{"compound": "TiNbCAs", "space_group": "R3m", "method": "PET-OMat-S (machine-learned potential)", "heat of formation [eV atom⁻¹]": -0.69}
{"compound": "1T-TiTe2", "method": "DFT-LDA", "remark": "doubtful: it includes the strain energy of another functional's geometry", "heat of formation [eV atom⁻¹]": -0.73, "observed": "formation enthalpy = -50.9 kcal/mol, or -0.736 eV/atom"}
{"compound": "Sn2CuO3", "space_group": "Cmm2", "method": "PBEsol+D3(BJ)", "remark": "doubtful: it includes the strain energy of another functional's geometry", "heat of formation [eV atom⁻¹]": -0.99}
{"compound": "MgZnO2", "space_group": "Cm", "method": "SevenNet-0 (machine-learned potential)", "heat of formation [eV atom⁻¹]": -2.07}
{"compound": "BSb", "system": "sheet", "method": "PBEsol+D3(BJ)", "heat of formation [eV atom⁻¹]": 1.13}
{"compound": "TiNbAl6", "space_group": "C2/m", "method": "DFT (PBEsol)", "heat of formation [eV atom⁻¹]": -0.42}
{"compound": "Ca2PbZrO6", "space_group": "Fm-3m", "method": "MACE-MPA-0 (machine-learned potential)", "heat of formation [eV atom⁻¹]": -2.43}
{"compound": "RhO2", "space_group": "P42/mnm", "method": "r2SCAN meta-GGA", "remark": "doubtful: it includes the strain energy of another functional's geometry", "heat of formation [eV atom⁻¹]": -1.00, "observed": "formation enthalpy = -244.9 kJ/mol (powder, 298.15 K, solid-state EMF cell)"}